[HSEsol] Y₄Te₃S₄ (C2/m, monoclinic): enthalpy of formation = -2.0 eV per atom
[r²SCAN] BaLu₂O₄ (Cmcm, orthorhombic): V/N = 15 A^3/atom
[r²SCAN] tavorite LiNi(SO₄)F: largest local moment = 1.69 μB, μ_0M = 0.00 T, magnetic energy difference ΔE = E_other − E_FM (lowest-energy other order) = -11 meV per magnetic atom
[GGA-PBE] Hf6O9N2 (P1): enthalpy of formation = -3.1 eV per atom
[r2SCAN+U] Ba₂MnCl₆ (R3̄, rhombohedral): magnetic moment = 0.0 Bohr magnetons per atom
[GGA-PBE] Si₄B₂O₉F₄ (P1, triclinic): density ρ = 1.12 g/cc, energy above the convex hull of competing phases = 5 meV atom⁻¹, crystal binding energy relative to isolated atoms = 6.11 eV per atom
[r2SCAN+rVV10] Na3Ni4Co3O14 (R-3), no spin: V/N = 10 A^3/atom
[r2SCAN+U] Rb₄NaCr₃F₁₂ (I4₁md, tetragonal): V/N = 15 A^3/atom
[HSE06] Th₂O₃Se (P4/nmm, tetragonal): computed E_g = 2.1 eV
[r²SCAN] MnO (Pmn2₁, orthorhombic): V/N = 13 A^3/atom; vs expt.: MnO (Fm-3m): volume = 10.99 Å³/atom (diffraction)
[GGA-PBE] Rb₂Li₂SiS₄ (C222, orthorhombic): V/N = 26 A^3/atom
[r²SCAN] BaCa₂RhO₅ (Immm, orthorhombic): largest local moment = 0.42 μB, μ_0M = 0.00 T, magnetic energy difference ΔE = E_other − E_FM (lowest-energy other order) = -6 meV per magnetic atom
[r²SCAN] Ta₃ReS₆ (P6₃22, hexagonal): V/N = 17 A^3/atom
[r²SCAN] B₂As (C2/m, monoclinic): density ρ = 4.07 g/cc, energy above the convex hull of competing phases = 11 meV atom⁻¹, crystal binding energy relative to isolated atoms = 5.24 eV per atom
[r²SCAN] Ag₃RuO₄ (P1̄, triclinic): largest local moment = 1.41 μB, μ_0M = 0.32 T
[r2SCAN+U] KMnZrF₇ (Cmcm, orthorhombic): V/N = 15 A^3/atom
[r2SCAN+rVV10] Mg₂ZnP₂ (P3m1, trigonal): V/N = 18 A^3/atom
[r2SCAN+U] LiHg₂TiF₆ (P1̄, triclinic): enthalpy of formation = -2.7 eV per atom
[r²SCAN] BeMnAl2O6 (P-1): V/N = 8 A^3/atom
[r²SCAN] Na₂IrH₇ (Imm2, orthorhombic): enthalpy of formation = -0.4 eV per atom
[r2SCAN+U] CsVTeO6 (Ima2): V/N = 14 A^3/atom
[r2SCAN+U] AgCuMnO4 (P2/m) (remark: the magnetic order is undecided): magnetic moment = 0.0 Bohr magnetons per atom
[HSEsol] AgP2 (P21/c): computed E_g = 1.2 eV
[r²SCAN] Cs₃AgSi₅ (Imm2, orthorhombic): density ρ = 3.34 g/cc, energy above the convex hull of competing phases = 105 meV atom⁻¹, crystal binding energy relative to isolated atoms = 3.15 eV per atom